DFT results

Q: What does r²SCAN give for CuNi2La2 (space group Cmcm)?
A: The cell volume per atom is 21 Å3/atom.

Task: estimate the r²SCAN result for Zr3Ir2Au3Cd (space group Cm).
Answer: cell volume per atom 18 Å3/atom

Q: What does r²SCAN give for Al2TeO6 (space group P321)?
A: The cell volume per atom is 10 Å3/atom.

Task: estimate the r2SCAN0 result for TaZr3Ca23TlO32 (space group Fmm2).
Answer: cell volume per atom 15 Å3/atom

Task: estimate the r2SCAN+U+rVV10 result for Cu3O4 (space group P21/c).
Answer: cell volume per atom 10 Å3/atom

Q: What does r²SCAN give for germanium arsenide (space group Cmc21)?
A: The cell volume per atom is 26 Å3/atom.

Q: What does HSE06+D3 give for AlIn3As4 (space group P-43m)?
A: The cell volume per atom is 26 Å3/atom.

Q: What does r2SCAN+rVV10 give for antimony pentafluoride (space group C2/c)?
A: The cell volume per atom is 13 Å3/atom.

Q: What does r²SCAN give for Ni8Al2Si (space group P4/mmm)?
A: The cell volume per atom is 11 Å3/atom.

Task: estimate the HSE06+D3 result for arsenic triselenide (space group C2).
Answer: cell volume per atom 24 Å3/atom
As measured, As2Se3 (P21/c) has a volume of 25.62 Å³/atom (diffraction).

Q: What does r²SCAN give for Sn2Ta2Ti7C6As2 (space group P2/m)?
A: The cell volume per atom is 13 Å3/atom.

Task: estimate the r2SCAN+rVV10 result for Zr8Tl2Te9 (space group R3m).
Answer: cell volume per atom 25 Å3/atom

Task: estimate the r²SCAN result for Zr2ZnN2Se2 (space group R3m).
Answer: cell volume per atom 17 Å3/atom

Task: estimate the r²SCAN result for In5Au14Ca2 (space group R3).
Answer: cell volume per atom 20 Å3/atom

Task: estimate the r²SCAN result for LaKSiO4 (space group Pnma).
Answer: cell volume per atom 14 Å3/atom

Task: estimate the r2SCAN+rVV10 result for PtPb8O8 (space group P-4m2).
Answer: cell volume per atom 22 Å3/atom